formula	symmetry	observed	theory	volume [A^3/atom]
orthorhombic sodium manganese trichloride	Pnma, No. 62	NaMnCl3 (R-3): volume 23.36 Å³/atom (diffraction)	r2SCAN+U	22.1
tetragonal CrNbN	P4/nmm, No. 129	volume 11.36 Å³/atom (diffraction)	r2SCAN	11.3
Zn2SiS4	Pmn21	-	r2SCANh	20.7
Si4H9Cl5	P1	-	r2SCAN+D4	18.4
tetragonal BaY2Mo2O3N4	I4/mmm, No. 139	-	r2SCAN+rVV10	13.0
cubic Sc4CuIn3	Im-3m, No. 229	-	PBE	21.5
orthorhombic Fe2BO4	Pnma, No. 62	Fe2BO4 (P21/c): volume 9.83 Å³/atom (diffraction)	r2SCAN	9.3
cubic V2ReNi	Fm-3m, No. 225	-	r2SCAN	13.2
Na2PtH3	P4/mmm	-	HSE06	15.4
elpasolite Rb2NaScF6	-	-	PBE	16.7
trigonal BaSrFe4O8	P31m, No. 157	BaSrFe4O8 (P-31m): volume 14.83 Å³/atom (diffraction)	r2SCAN	14.7
tetragonal KCuCoS2	I-4m2, No. 119	-	r2SCAN	19.6